DFT results

GFN1-xTB (tight binding) predicts that Ge2 Si1 (P3m1) (biaxially strained by +3% in the (0001) plane) has a volume of 24.5 Å³ per atom.
PET-OMat-S (machine-learned potential) predicts that Ga4 La2 Ni1 Pd1 (Amm2) (uniaxial [010] strain of +0.5%) has a volume of 20.9 Å³ per atom.
WC gives B2 ZrRu (under 2 GPa) a volume of 16.8 Å³ per atom. As measured, ZrRu (Pm-3m) at ambient pressure has a volume of 17.21 Å³/atom (diffraction).
PET-MAD-S 1.6 (machine-learned potential) gives hexagonal barium titanate (uniaxial [1-100] strain of -2%) a volume of 13.0 Å³ per atom. Experimentally, unstrained BaTiO3 (P63/mmc) has a volume of 13.21 Å³/atom (296 K, diffraction).
vdW-DF-cx gives SnSiGe2 (P-4m2) a volume of 25.6 Å³ per atom.
PET-OMat-S (machine-learned potential) predicts that Al9 Ru2 (P2₁/c) (under 3 GPa) has a volume of 16.0 Å³ per atom.
vdW-DF-cx predicts that Cl1 Sb1 V1 (P3m1) (remark: not the ground state) has a volume of 21.0 Å³ per atom.
MACE-MPA-0 (machine-learned potential) gives δ-WN (P-6m2) a volume of 9.8 Å³ per atom. When WN (P-6m2) is measured, the volume is 10.23 Å³/atom (diffraction).
DFT-PBE gives PbZrO₃ (lead zirconate) (P4mm) a volume of 14.9 Å³ per atom. In the lab, PbZrO3 (Pbam) shows a volume of 14.25 Å³/atom (300 K, diffraction).
MACE-MPA-0+D3(BJ) (machine-learned potential) predicts that ringwoodite (magnesium orthosilicate) (uniaxial [110] strain of -0.8%) has a volume of 9.5 Å³ per atom. Experimentally, unstrained Mg2SiO4 (Fd-3m) has a volume of 9.36 Å³/atom (diffraction).
DFT-PBEsol gives LaFeO₃ (lanthanum ferrite) (R-3c) a volume of 11.2 Å³ per atom. In the lab, LaFeO3 (Pnma) shows a volume of 12.11 Å³/atom (diffraction).
EAM (force field) predicts that Co3 Fe1 Ni1 (Cm) (biaxially strained by -2.25% in the (001) plane) has a volume of 10.9 Å³ per atom.
DFT (LDA) gives GeH (germanium monohydride) (P-3m1) a volume of 15.9 Å³ per atom.
DFT (LDA) gives CsPbBr2Cl (P4/mmm) (+2% biaxial strain in the (110) plane) a volume of 37.7 Å³ per atom.
DFT-PBEsol gives N6 Nb2 Ta1 V3 (Pm) a volume of 9.6 Å³ per atom.
WC gives Al1 O6 Sc1 Y2 (R3) a volume of 12.0 Å³ per atom.